Simulation summary

With DFT (PBEsol), we obtain for BiAs6 (C2/m) a theoretical band gap Eg of 0.00 eV.
When GaAs (F-43m) is measured, the Young's modulus is 118 GPa and the transverse speed of sound is 3.35 km/s (300 K). When GaAs (cubic, F-43m) is measured, the longitudinal speed of sound is 5.2 km/s. When GaAs (sphalerite, F-43m) is measured, the Poisson's ratio is 0.29. When GaAs (zincblende, F-43m) is measured, the shear modulus is 48.8 GPa (isotropic polycrystal average). With GFN1-xTB (tight binding), we obtain for rocksalt gallium monoarsenide (Fm-3m) a shear modulus (VRH average) of 22.80 GPa, an E_Hill of 61.52 GPa, a ΔE relative to the ZB phase of 212.7 meV atom⁻¹, a Poisson's ratio (Voigt–Reuss–Hill average) of 0.349, an isotropic aggregate VP of 4.015 km s⁻¹ and an isotropic aggregate VS of 1.933 km s⁻¹.
Calculations on WMoSe2Te2 (Imm2) (ε_[001] = +3%, uniaxial) with PET-OMat-S+D3(BJ) (machine-learned potential) yield an E_strain of 7.862 meV atom⁻¹ and a uniaxial stress (+ tensile, − compressive) of 3.758 GPa.
With rev-vdW-DF2, we obtain for Mn2P2S3Se3 (R3) (-0.5% biaxial strain in the (0001) plane) a theoretical minimum direct band gap of 0.958 eV.
Calculations on ScAlO3 (scandium orthoaluminate) (R3c) (ε_biax = +3% in the (0001) plane, all other strains zero) with DFT (PBEsol) yield a minimum optical phonon frequency ω_min at the Γ point (imaginary modes negative) of 218.3 cm^-1, an orientationally averaged electronic relative permittivity εr,∞ of 4.301, a n∞ (orientational average) of 2.074 and a ne − no of -0.074.
Experimentally, ZnO (P63mc) has a density of 5.66 g/cm³ (300 K). With rVV10, we obtain for ZnO (zinc monoxide) (P4/nmm) a calculated density of 4.896 g/cm³, a mean NN distance of 2.028 Å, an a of 4.005 Å, a lattice constant c of 3.442 Å and a mean Zn-site bond distance (CN = 4) of 2.028 Å.
With r2SCAN meta-GGA, we obtain for HfTa2N3 (P-3m1) a DOS within ~0.2 eV of EF of 0.359 states/eV per atom.
With DFT (PBEsol), we obtain for PdPtSi2 (Pmc21) a DOS within ~0.2 eV of EF of 0.254 states/eV per atom.
Calculations on TiMoN2 (P-3m1) with revTPSS yield a volume of 9.8 Å3/atom.
With MACE-MPA-0 (machine-learned potential), we obtain for Zn2HgS2Se (P3m1) an elastic modulus C44 of 17.25 GPa, a Poisson's ratio (Voigt–Reuss–Hill average) of 0.332, an isotropic aggregate VP of 3.811 km s⁻¹, an isotropic aggregate VS of 1.913 km s⁻¹ and a Debye temperature ΘD from the average sound velocity of 223.4 K.
With LDA+U, we obtain for Ba2TiSnO6 (P4/mmm) (-1.2% uniaxial strain along [001]) an E_strain of 1.634 meV atom⁻¹ and a uniaxial stress (+ tensile, − compressive) of -3.478 GPa.
With vdW-DF-cx, we obtain for CsCl-type cobalt monoaluminide a total magnetic moment per atom of 0.00 μB per atom.
Calculations on InBN2 (Cm) (+2% uniaxial strain along [010]) with r2SCAN meta-GGA yield an a of 12.93 Å, a unit-cell parameter b of 2.832 Å, a lattice constant c of 5.301 Å, a calculated density of 5.553 g/cm³, a mean NN distance of 1.654 Å and a shortest N–neighbor distance in the first coordination shell of 1.468 Å.
Calculations on CsCl-type LuIr (+0.5% equibiaxial strain in (001)) with r2SCAN meta-GGA yield an E_strain of 0.658 meV atom⁻¹ and an average of the two in-plane principal stresses (tension taken as positive) of 1.476 GPa.
With PET-OMat-S (machine-learned potential), we obtain for CoRhAl6 (P-6m2) a compression modulus of 128 GPa.
With PET-OMat-S (machine-learned potential), we obtain for TiPt2Se4Te2 (C2/m) (remark: doubtful: it relaxed to a cell whose proportions differ from the given one's by over 8%) a formation energy from the elements of -0.52 eV per atom.
Calculations on a 2D sheet of CdI2 (cadmium diiodide) (+4% in-plane biaxial strain) with vdW-DF2 yield an E_strain of 16.30 meV atom⁻¹ and a mean normal membrane stress (tension positive) of 1.041 N/m.
Calculations on PbSi2 (P3m1) with MS2 (remark: doubtful: it includes the strain energy of another functional's geometry) yield a formation energy from the elements of 0.33 eV per atom.
In experiments on GaAlO3 (alloy, R-3c), the band gap is 6.45 eV (film, XPS energy-loss onset). Calculations on GaAlO3 (Cm) (+3% equibiaxial strain in (100)) with WC yield a theoretical minimum direct band gap of 3.121 eV.
With MACE-MPA-0 (machine-learned potential), we obtain for LaIrGe3 (I4mm) (external pressure of 6 GPa) a minimum optical phonon frequency ω_min at the Γ point (imaginary modes negative) of 90.40 cm^-1.
In the lab, MgSnO3 (phase not stated) shows an optical gap of 3.38 eV (film, direct allowed, spray-deposited from 1:1 Mg:Sn solution, annealed at 500 C, Tauc plot). Calculations on MgSnO3 (magnesium metastannate) (Pm-3m) with SCAN yield a theoretical band gap Eg of 1.63 eV.
Calculations on ZnSiO3 (Ibam) with PBE0@PBE yield a theoretical minimum direct band gap of 6.250 eV.
With DFT (PBE), we obtain for InAlP2 (P-4m2) (-0.5% biaxial strain in the (001) plane) an E_strain of 0.396 meV atom⁻¹ and an average of the two in-plane principal stresses (tension taken as positive) of -0.529 GPa.
With DFT (PBE), we obtain for La2YAlO6 (P4/mmm) a minimum optical phonon frequency ω_min at the Γ point (imaginary modes negative) of -266.4 cm^-1.
With r2SCAN+rVV10, we obtain for In3GaSe4 (P3m1) an orientationally averaged effective hole mass (harmonic average) of 0.202 mₑ.
Measurements on unstrained VPt3 (I4/mmm) find a saturation moment per atom of 0.025 μB (4.2 K, high-field magnetization to 150 kOe). With DFT (PBE), we obtain for D022 VPt3 (under uniaxial strain of -3% in the [110] direction, other dimensions fixed) a total magnetic moment per atom of 0.13 μB per atom.
When BP (F-43m) is measured, the volume is 11.68 Å³/atom (diffraction). Calculations on wurtzite boron monophosphide with GFN1-xTB (tight binding) yield a volume of 12.0 Å3/atom.
With DFT (PBEsol), we obtain for TiMo3Co8 (P-4m2) (in the TiNb3Co8 lattice) a total magnetic moment per atom of 0.36 μB per atom.
With PBE+D3(BJ), we obtain for FeS (iron monosulfide) (P4/nmm) (+1.6% equibiaxial strain in (001)) a minimum optical phonon frequency ω_min at the Γ point (imaginary modes negative) of 248.4 cm^-1.
Calculations on Ba2ZrTiO6 (Fm-3m) with DFT (PBEsol) (remark: doubtful) yield a static dielectric constant ε0 of 101.9.
With PW91, we obtain for 1T-palladium diselenide (external pressure of 3 GPa) (remark: doubtful) an average electron speed at the Fermi level of 5.352 10⁵ m/s.
When unstrained GeTe (R3m) is measured, the optical gap is 0.8 eV (crystalline, approximate absorption edge, probably Burstein-shifted above the true gap). Calculations on α-GeTe (R3m) (+2.4% uniaxial strain along [0001]) with DFT (PBEsol) yield a theoretical band gap Eg of 0.38 eV.